Simulation summary

At the PET-OMat-S (machine-learned potential) level, CaHfN₂ [Imma] (C2/m order) shows an atomic volume of 13.0 A^3/atom.

According to DFT (r2SCAN), Co₂Si₃ [P4̄c2] has an atomic volume of 11.9 A^3/atom.

According to r2SCAN+D3(BJ)-ATM, TaWS2Se2 [P-3m1] has an atomic volume of 20.2 A^3/atom.

According to SevenNet-0 (machine-learned potential), ordered Ag₂CdSi₀.₅Ge₀.₅S₄ [Pm] (-1% biaxial strain in the (001) plane) has an atomic volume of 23.2 A^3/atom.

According to DFT (r2SCAN), ordered GeS₀.₂Se₀.₄Te₀.₄ [R3̄m] has an atomic volume of 23.3 A^3/atom.

According to MEAM (force field), Mn₅Co [Pmmm] has an atomic volume of 12.2 A^3/atom.

According to DFT-PBEsol, PbInAlF₆ [P312] has an atomic volume of 17.7 A^3/atom.

Experimentally, unstrained RhSn2 (I4/mcm) has a volume of 19.37 Å³/atom (diffraction). At the DFT-PBEsol level, RhSn2 [Cmce] (+1% uniaxial strain along [100]) shows an atomic volume of 20.3 A^3/atom.

At the DFT-PBEsol level, TaAg₂ [Immm] shows an atomic volume of 16.7 A^3/atom.

According to r2SCAN+D3(BJ)-ATM+SOC, WAl4 [I4/m] has an atomic volume of 14.9 A^3/atom.

According to r2SCAN+SOC, Ta4Ag [I4/m] has an atomic volume of 18.0 A^3/atom.

According to DFT-PBEsol, Cr4Co2CAs [P-3m1] has an atomic volume of 10.8 A^3/atom.

At the PET-OMAD-S (machine-learned potential) level, Rb3KIn4Bi4H4 [R3m] shows an atomic volume of 30.9 A^3/atom.

According to LAK, ScGaN2 [Cm] has an atomic volume of 10.8 A^3/atom.

At the hybrid DFT (HSE06) level, Zr2WTi2C5 [R-3m] (at 12 GPa) shows an atomic volume of 10.7 A^3/atom.

At the DFT-PBEsol level, Pb₂CdSnSe₄ [P3m1] shows an atomic volume of 34.3 A^3/atom.

According to hybrid DFT (HSE06), Sc₂GeSe₄ [Fd3̄m] has an atomic volume of 26.0 A^3/atom.

At the DFT-PBEsol level, ordered In₀.₇₅Ga₀.₂₅Sb [P4/mmm] shows an atomic volume of 26.5 A^3/atom.

At the rVV10 level, RuF₂I₂ [Cmmm] shows an atomic volume of 22.0 A^3/atom.

At the PET-OMat-S (machine-learned potential) level, Nb₄ZnAlC₂ [P6̄m2] shows an atomic volume of 14.8 A^3/atom.

At the r2SCAN+D3(BJ) level, Po₃AsP [P2/c] (+2.25% biaxial strain in the (100) plane) shows an atomic volume of 30.3 A^3/atom.

At the rev-vdW-DF2 level, ZrS₂ [R3̄m] shows an atomic volume of 23.0 A^3/atom.

At the rev-vdW-DF2 level, TiSn3S7Te [P3m1] shows an atomic volume of 23.1 A^3/atom.

At the PET-MAD-S 1.6 (machine-learned potential) level, ordered SrSe₀.₂₅Te₀.₇₅ [Cmmm] (-1.2% uniaxial strain along [100]) shows an atomic volume of 35.5 A^3/atom.

According to DFT-PBEsol, FeNiB₂ [Imma] has an atomic volume of 7.8 A^3/atom.

At the PET-OMAD-S (machine-learned potential) level, IrPdGe [P4/nmm] shows an atomic volume of 15.4 A^3/atom.

At the DFT-PBEsol level, ordered AgAl₀.₂₅Ga₀.₇₅Te₂ [C2] shows an atomic volume of 29.8 A^3/atom.

According to MACE-MPA-0 (machine-learned potential), MgSc₂SnO₆ [P6̄m2] has an atomic volume of 12.3 A^3/atom.

At the DFT-PBEsol level, AgCu₇ [P6̄m2] (at 6 GPa) shows an atomic volume of 12.7 A^3/atom.

At the rVV10 level, Ge4H11NO2Te [Pmn21] shows an atomic volume of 15.0 A^3/atom.

According to DFT-PBEsol, TiV5Mo2 [I4/mmm] has an atomic volume of 13.9 A^3/atom.

Experiment gives unstrained TeO2 (P41212) a volume of 14.70 Å³/atom (diffraction). At the LAK level, alpha-TeO₂ (+3% biaxial strain in the (001) plane) shows an atomic volume of 16.2 A^3/atom.